crystal; space group; case; method; remark; result; lab value
ordered Ba₀.₅Sr₀.₅TiO₃; P4/mmm, no. 123; under biaxial strain of +1.5% in the (001) plane; GW (G0W0@PBE); -; theoretical direct band gap 3.318 eV; Ba0.5Sr0.5TiO3 (alloy, Pm-3m): smallest direct gap = 3.96 eV (film, optical transmittance)
ordered In₀.₅Ga₁.₅O₃; R3, no. 146; -; DFT-LDA; doubtful; directionally averaged hole effective mass (harmonic mean) 1.492 m_0; -
KLiO; I4/mmm, no. 139; -; PET-OMAD-S (machine-learned potential); -; bulk modulus K 29 GPa; -
PtRhRu₂; P3m1, no. 156; -; GGA-PBEsol; -; "a 2.706 Å; c-axis length 17.49 Å; ρ 14.98 g/cm^3; mean NN distance 2.646 Å"; -
SnGeSi6; P-42m; +1.5% uniaxial strain along [110]; HSE06@PBE; -; theoretical direct band gap 0.657 eV; -
WTiV2O8; C2/m; +3% uniaxial strain along [100]; GGA-PBE; -; "a 9.651 Å; cell length b 5.839 Å; c-axis length 4.594 Å; ρ 5.923 g/cm^3; mean NN distance 1.959 Å; d_min(V–first shell) 1.954 Å"; -
AlInS₃; R32, no. 155; -; GGA-PBEsol; -; ΔEf -0.81 eV/atom; -
ordered Hf₀.₇₅Zr₀.₂₅Se₁.₂₅Te₀.₇₅; Pm, no. 6; -4.5% biaxial (001) strain at constant perpendicular cell length; PBE+D3(BJ); -; "mean NN distance 2.681 Å; d_min(Hf–first shell) 2.609 Å; largest Hf–ligand distance in the first coordination shell 2.863 Å"; -
MoO₉W₂; Cmmm, no. 65; +2% biaxial (001) strain at constant perpendicular cell length; HSE06@PBE; -; theoretical bandgap 1.83 eV; -
AsSe₄V; P6̄m2, no. 187; -; r²SCAN+rVV10; -; "spin polarization P close to the Fermi level 9.89 %; maximum local spin moment 1.079 Bohr magnetons"; -
GdRuNiSi2; I-4m2; +0.75% uniaxial strain along [001]; GGA-PBE; -; net spin moment 1.42 μB/atom; -
Ti2VNb6O21; Cm; -; PBE+U; -; ΔEf -3.07 eV/atom; -
ordered GaTe₀.₅Se₀.₅; P6₃mc, no. 186; -; GW (G0W0@PBE); -; theoretical bandgap 1.14 eV; GaTe0.5Se0.5 (alloy, monoclinic, C2/m): band gap = 1.8 eV (nanostructure, photoluminescence)
B₃GaN₂P₂; Cm, no. 8; under biaxial strain of +1% in the (001) plane; GFN1-xTB (tight binding); -; density of states within about 0.4 eV of the Fermi energy 0.118 states/eV per atom; -
InGaAl2Se6; R3; -; GGA-PBE; -; average volume per atom 22.8 Å³/atom; -
ordered In₀.₂₅Ga₀.₅Al₀.₂₅P; Cm, no. 8; -; GFN1-xTB (tight binding); -; average volume per atom 22.9 Å³/atom; -